First-principles data

compound; symmetry; system; lab value; theory; remark; result
TlGaTeS; R3m; two-dimensional (2D) nanosheet, 4 layers; -; LDA; -; E_vac − EF 4.78 eV
Zr2P2ClBr; -; Ge substituting for P (site 1 of 2) in a sheet, under -2% of biaxial strain in its plane, 25% Ge; -; PBEsol; -; "thickness d from the bottommost to the topmost atom 7.886 Å; doped-site bond distance d_avg, averaged over the 7 nearest neighbours 2.657 Å; relative change in area per atom 0.000 %"
Pb2Bi2Te5 (lead bismuth telluride); Cm; (010)-oriented surface, 9.5 Å film; -; PBEsol; -; "mean nearest-neighbor separation 3.022 Å; film thickness measured between the outermost atomic centers 7.436 Å; shortest interatomic distance d_min 2.899 Å"
ZrTaC2; R-3m; neutral H interstitial, 28-atom cell, from the pure elements; -; LDA; -; ΔEf 1.09 eV
CuFe2O4; Fd-3m; -; -; PBE; -; "electronic density of states near the Fermi level (within about 0.4 eV) 0.779 states/eV per atom; spin polarization near EF -86.74 %; max. atomic spin moment ms 1.274 Bohr magnetons"
LaScSi2O7; C2; -; -; MACE-MPA-0 (machine-learned potential); -; ΔEf -3.35 eV per atom
Ta2CN (11-20) surface; P3m1; 9.7 Å film; -; LDA; doubtful: it includes the strain energy of another functional's geometry; specific surface energy 2.03 J/m2
antifluorite Be2B (111) surface; -; 13.2 Å film; -; PBEsol; -; specific surface energy 2.11 J/m2
galena (PbS); Fm-3m; -; bulk modulus = 51 GPa (alpha, rock salt (B1), angle-dispersive powder XRD in DAC); PBE; -; bulk modulus B0 53 GPa
Cd3Pr; Fm-3m; -; -; MACE-MPA-0 (machine-learned potential); not the ground state; "aggregate compressional wave velocity VP 3.145 km s⁻¹; vt (polycrystal) 1.651 km s⁻¹; Debye temperature from elastic wave velocities 189.1 K"
ordered Zr0.5Ti0.5C; Pmmn; -; -; PET-OMAD-S (machine-learned potential); without LO-TO splitting; ω_max(Γ) 680 cm⁻¹
graphite (C); P6_3/mmc; F_i^{0}, 48-atom cell; -; PBE; doubtful: the moment doesn't fit the electron count, so bands are partly filled on this k-mesh; "total magnetic moment per cell 0.556 Bohr magnetons; max. atomic spin moment ms 0.055 Bohr magnetons"